DFT results

LaNiO6I [P312] by mBEEF → atomic volume 13 Å3/atom
TaW₇ [C2/m, monoclinic], -1.6% strain applied along the [100] axis by SevenNet-0 (machine-learned potential) → atomic volume 16 Å3/atom
Fe₇Pb [I4/mmm, tetragonal] by LDA → atomic volume 12 Å3/atom
TiRu₄Ge₃ [I4/mmm, tetragonal] by rev-vdW-DF2 → atomic volume 14 Å3/atom
TiSe [P-6m2, hexagonal] by MS1 → atomic volume 17 Å3/atom [observed: TiSe (P63/mmc): volume = 17.06 Å³/atom (diffraction)]
Ti₂NiZn₅ [I4/mmm, tetragonal] by r2SCAN+rVV10 → atomic volume 14 Å3/atom
GdKSe₂ [R-3m, rhombohedral] by r2SCAN → atomic volume 30 Å3/atom
SiGe₄C₃ [I-42m, tetragonal], (100) in-plane biaxial strain of +1.5% by rSCAN → atomic volume 14 Å3/atom